{"compound": "As₄Te₃S₃", "space_group": "Cm", "system": "biaxial ε_∥ = +2.4%, (001) plane", "method": "DD-r2SCANH", "calculated minimum direct energy gap [eV]": 1.172}
{"compound": "magnesium lead zinc telluride (Mg₂PbZnTe₄)", "space_group": "Pm", "system": "+0.5% axial strain in the [100] direction", "method": "GW (G0W0@PBEsol)", "calculated minimum direct energy gap [eV]": 2.034, "median optical transition energy [eV]": 4.763}
{"compound": "ZrTeClI", "space_group": "R3m", "method": "HLE17", "calculated minimum direct energy gap [eV]": 0.980}
{"compound": "In₃Ga₂P₃Sb₂", "space_group": "Imm2", "method": "HSE06 hybrid DFT", "calculated minimum direct energy gap [eV]": 0.513}
{"compound": "ClF (chlorine monofluoride)", "space_group": "P2₁/c", "method": "HSE06+D3(BJ)", "calculated minimum direct energy gap [eV]": 3.853}
{"compound": "Rb₄TeSSe₄", "space_group": "Cm", "system": "under biaxial strain of +2.4% in the (100) plane, other dimensions fixed", "method": "HSE06 hybrid DFT", "calculated minimum direct energy gap [eV]": 1.807}
{"compound": "YCu₂BiO₂Se₂", "space_group": "Cmm2", "method": "vdW-DF-cx", "calculated minimum direct energy gap [eV]": 1.043}
{"compound": "Hf3TiO8", "space_group": "R-3m", "system": "at 8 GPa", "method": "HSE06 hybrid DFT", "calculated minimum direct energy gap [eV]": 3.768}
{"compound": "AsSI (arsenic sulfoiodide)", "space_group": "P1̄", "method": "DFT-LDA", "calculated minimum direct energy gap [eV]": 1.417}
{"compound": "massicot (plumbous oxide)", "experiment": "PbO (P4/nmm): smallest direct gap = 2.84 eV (300 K, optical absorption)", "method": "AK13", "calculated minimum direct energy gap [eV]": 3.211}
{"compound": "C₃₄H₂₈N₄", "space_group": "C2/m", "system": "pressurized to 6 GPa", "method": "r2SCANh", "calculated minimum direct energy gap [eV]": 1.569}
{"compound": "Nb₄Fe₂NiPtSn₄", "space_group": "I4̄", "method": "r2SCAN meta-GGA", "calculated minimum direct energy gap [eV]": 1.023}
{"compound": "CCl₂F₂ (Freon 12)", "space_group": "Fdd2", "method": "rev-vdW-DF2", "calculated minimum direct energy gap [eV]": 5.393}
{"compound": "Y2SnTe4", "space_group": "Cm", "system": "at 0.5 GPa", "method": "HSE06 hybrid DFT", "calculated minimum direct energy gap [eV]": 1.223, "hole eff. mass (directional harmonic avg.) [m_0]": 0.736}
{"compound": "Ag4NiPtSe4", "space_group": "Cm", "method": "r2SCAN meta-GGA", "remark": "doubtful: the gap is so narrow that the bands may be crossed or inverted", "calculated minimum direct energy gap [eV]": 0.472}
{"compound": "CdAuF5", "space_group": "P-1", "system": "on the lattice of CaAuF5", "method": "rVV10", "calculated minimum direct energy gap [eV]": 2.298}
{"compound": "Pb₄Hg₄S₇Se", "space_group": "P3m1", "method": "HSE06 hybrid DFT", "calculated minimum direct energy gap [eV]": 0.639}
{"compound": "sodium lutetium selenide (NaLuSe₂)", "space_group": "R3̄m", "system": "using the NaGdSe₂ cell parameters", "method": "HSEsol", "calculated minimum direct energy gap [eV]": 3.731}
{"compound": "S", "space_group": "Pnnm", "method": "HSE06+D3(BJ)", "calculated minimum direct energy gap [eV]": 3.365}
{"compound": "calcium strontium zirconium oxide (CaSrZr₂O₆)", "space_group": "I4̄2m", "system": "pressurized to 4 GPa", "method": "evGW@r2SCAN", "calculated minimum direct energy gap [eV]": 6.371}
{"compound": "gold aluminum gallium selenide (Au₂AlGaSe₄)", "space_group": "I222", "method": "r2SCAN0", "calculated minimum direct energy gap [eV]": 2.515}
{"compound": "barium strontium molybdenum oxide (Ba₂SrMoO₆)", "space_group": "Fm3̄m", "method": "HSE06 hybrid DFT", "calculated minimum direct energy gap [eV]": 3.516}
{"compound": "WMo2Se2Te4", "space_group": "P-6m2", "method": "PBE0", "calculated minimum direct energy gap [eV]": 1.564}
{"compound": "Pb4CdSnS6", "space_group": "P2/m", "method": "HSE12s", "calculated minimum direct energy gap [eV]": 0.264}